DFT results

Task: estimate the HSE06 result for Pb1 S1 Sr1 Te1 (R3m).
Answer: enthalpy of formation -1.30 eV/atom

Task: estimate the HISS result for Hf3VRh4 (I4/mmm).
Answer: magnetization M 0.36 Bohr magnetons per atom

Experiment gives unstrained InP (F-43m) a volume of 25.03 Å³/atom (diffraction).
Q: What does PET-OMat-S (machine-learned potential) give for wurtzite InP (P63mc) (-2.4% biaxial strain in the (10-10) plane)?
A: The atomic volume is 25.6 Å³ per atom.

Q: What does PBEsol give for CoNiP (cobalt nickel phosphide) (P4/nmm) ((100)-plane biaxial strain: +1.5%)?
A: The atomic volume is 10.7 Å³ per atom.

Q: What does MACE-MPA-0 (machine-learned potential) give for Pt5InGe (P4/mmm)?
A: The Hill-averaged shear modulus G_H is 55.79 GPa, the VRH Young's modulus is 152.5 GPa, the elastic modulus C11 is 252.0 GPa, the elastic modulus C12 is 170.0 GPa, the elastic modulus C13 is 158.0 GPa and the elastic modulus C33 is 244.8 GPa.

Q: What does PBEsol+SOC give for V2InC (vanadium indium carbide) (P6_3/mmc)?
A: The N(E) within ~0.2 eV of E_F is 0.621 states/eV per atom.

Task: estimate the r2SCAN result for Cs2PdO2 (cesium palladium oxide) (Immm).
Answer: Debye temperature derived from elastic moduli 234.3 K

Q: What does r2SCAN give for the Sr-Pt-Al compound Sr2PtAl (R3m) ((0001)-plane biaxial strain: +2.4%) (remark: doubtful)?
A: The E(ε) − E(0) is 8.738 meV/atom.